First-principles data

compound & symmetry & system & experiment & functional & remark & result \\
\hline
Sr$_2$LaIr$_6$Si$_6$ & Fmmm, #69 & - & - & DFT-r2SCAN & - & cell volume per atom 18 Å³ per atom \\
GaAl$_4$PAs$_4$(010) surface & Cm, #8 & 8.0 Å film & - & DFT-HSE06 & - & calculated E$_g$ (direct) 1.893 eV \\
Cd$_6$S$_4$SeTe & R3, #146 & neutral cadmium vacancy (next to 4 S), 24-atom cell, from the pure elements & - & AM05 & doubtful: it includes the strain energy of another functional's geometry & formation energy E$_f$ 3.7 eV \\
Mg3Pd3Ga2 & Cmcm & (110) surface, 7.7 Å film & - & optB88-vdW & - & calculated energy band gap 0.0 eV \\
InAu2Sb & P-6m2 & - & - & DFT-HSE06 & - & density of electronic states g(E) within roughly 0.2 eV on either side of the Fermi level 0.278 states/eV per atom; ⟨v$_F$⟩ 11.22 10⁵ m/s \\
Ga$_7$AlAs$_8$ & R3, #146 & gallium-site indium (site 3 of 3), 1 in 14 & - & ωB97X & doubtful: the run may have ended in a false, metastable or unconverged electronic or spin state & calculated largest energy gap near the Fermi level 3.561 eV; calculated occupied-unoccupied gap 3.561 eV \\
γ′-Ni3Al & Pm-3m & - & ordered moment 0.075 μB (cubic Cu3Au type (L1_2), for Ni, magnetisation) & DFT-PBEsol & - & density of electronic states g(E) within roughly 0.4 eV on either side of the Fermi level 0.955 states/eV per atom; highest spin magnetic moment among all atomic sites 0.252 μ_B \\
Ge2KRb3Zn2 & Pm & Cs incorporated on the Rb sublattice (site 3 of 3), on 1 of 12 sublattice sites & - & DFT-r2SCAN & - & substitution energy 0.0 eV \\
Bi$_2$OS$_2$ & Cmme, #67 & sulfur-site iodine (4-fold site), 1 in 12 & - & r2SCAN+D3(BJ) & - & a 5.623 Å; unit-cell edge length b 5.688 Å; c-axis lattice parameter 14.06 Å; change in average atomic volume 3.846 % \\
La$_2$IrIn$_8$ & Cmmm, #65 & lanthanum-site zirconium, 1 in 6 & - & optB88-vdW & doubtful: it includes the strain energy of another functional's geometry & substitution energy 1.5 eV \\
Nb5Ge3 & P63/mcm & neutral Nb vacancy (8-fold site), 32-atom cell & - & DFT-r2SCAN & - & density of electronic states g(E) within roughly 0.4 eV on either side of the Fermi level 0.620 states/eV per atom \\
Ag$_3$InTiSe$_4$ & P$\bar{4}$3m, #215 & neutral silver vacancy, 36-atom cell, from the pure elements & - & DFT-HSE06 & doubtful: it includes the strain energy of another functional's geometry & formation energy E$_f$ 1.5 eV \\
SiC2N4 & Pn-3m & Ge substituting for N, 1 in 16 & - & DFT-HSE06 & doubtful & calculated largest energy gap near the Fermi level 1.299 eV \\
BeAl$_2$SiN$_4$ & I$\bar{4}$2m, #121 & aluminum-site mercury, 1 in 16 & - & DFT-r2SCAN & - & a 4.234 Å; c-axis lattice parameter 8.528 Å; mean dopant-site bond length (CN = 4) 2.150 Å; change in average atomic volume 1.649 % \\
Sn$_2$S$_3$Se & - & selenium-site bismuth in a sheet, 1 in 6 & - & DFT-r2SCAN & doubtful & IP 6.2 eV \\
Cs2TcBr6 & Fm-3m & - & - & MACE-MPA-0 (machine-learned potential) & - & cell volume per atom 38 Å³ per atom \\
La$_2$Zn$_2$AsSbO$_2$ & P4mm, #99 & zinc-site cadmium, 1 in 8 & - & DFT-PBEsol & - & calculated occupied-unoccupied gap 0.174 eV \\
Mg$_2$ScZn & P4mm, #99 & neutral magnesium-on-zinc antisite defect, 32-atom cell & - & DFT-r2SCAN & - & density of electronic states g(E) within roughly 0.4 eV on either side of the Fermi level 0.625 states/eV per atom \\
InSb-IV & Cmcm, #63 & indium-site iridium (site 1 of 2), 1 in 12 & - & DFT-PBEsol & - & density of electronic states g(E) within roughly 0.4 eV on either side of the Fermi level 0.441 states/eV per atom \\
FeCo3Ni4 & R3m & - & - & DFT-PBEsol & - & net magnetic moment μ 1.2 Bohr magnetons per atom \\
Ga6Al2P5Sb3 & R3m & - & - & DFT-PBEsol & - & modulus of rigidity (Hill average) 39.01 GPa; VRH Young's modulus 98.05 GPa; single-crystal elastic constant C11 122.9 GPa; single-crystal elastic constant C12 39.80 GPa; single-crystal elastic constant C13 34.20 GPa \\
Ir$_5$Co & P2/m, #10 & - & - & WC & - & density of electronic states g(E) within roughly 0.4 eV on either side of the Fermi level 1.175 states/eV per atom \\
K$_2$Sb$_2$SeTe$_3$ & P1, #1 & neutral antimony vacancy (site 1 of 2), 32-atom cell, from the pure elements & - & DFT (LDA) & - & formation energy E$_f$ 1.8 eV \\
CaRhN & P4$_2$/mmc, #131 & neutral nitrogen vacancy, 24-atom cell & - & DFT-PBEsol & - & density of electronic states g(E) within roughly 0.4 eV on either side of the Fermi level 0.625 states/eV per atom \\
IrWO5 & Amm2 & F substituting for O (next to 2 Ir and 1 W), 1 in 20 & - & r2SCAN-L & doubtful: it includes the strain energy of another functional's geometry & substitution energy 0.0 eV \\
Hf$_2$Ni$_4$ZnIn(10$\bar{1}$0) surface & P$\bar{3}$m1, #164 & 7.2 Å film & - & optPBE-vdW & - & work function Φ 4.2 eV \\
La$_5$Pt$_2$Sn & Fmmm, #69 & - & - & DFT-r2SCAN & - & density of electronic states g(E) within roughly 0.4 eV on either side of the Fermi level 0.943 states/eV per atom \\
InGa$_4$AlP$_6$ & Pmm2, #25 & gallium-site boron (site 2 of 4), 1 in 8 & - & DFT-HSE06 & - & calculated largest energy gap near the Fermi level 1.829 eV; calculated occupied-unoccupied gap 1.829 eV \\
In$_3$GaBi$_4$ & P$\bar{4}$3m, #215 & gallium-site aluminum, 1 in 4 & - & DFT-PBEsol & - & substitution energy 0.2 eV \\
CdZn2S2Se & Cm & In substituting for Cd (next to 4 S), 1 in 6 & - & r2SCAN+rVV10 & - & calculated largest energy gap near the Fermi level 1.382 eV; calculated occupied-unoccupied gap 0.000 eV \\
Ta$_4$Nb$_4$CN$_3$ & P3m1, #156 & tantalum-site tungsten (site 2 of 4), 1 in 16 & - & r2SCAN+SOC & - & density of electronic states g(E) within roughly 0.4 eV on either side of the Fermi level 0.400 states/eV per atom \\
SnSb$_{11}$ & P3m1, #156 & neutral native antimony interstitial, 48-atom cell & - & MS-PBEl & - & density of electronic states g(E) within roughly 0.4 eV on either side of the Fermi level 0.334 states/eV per atom \\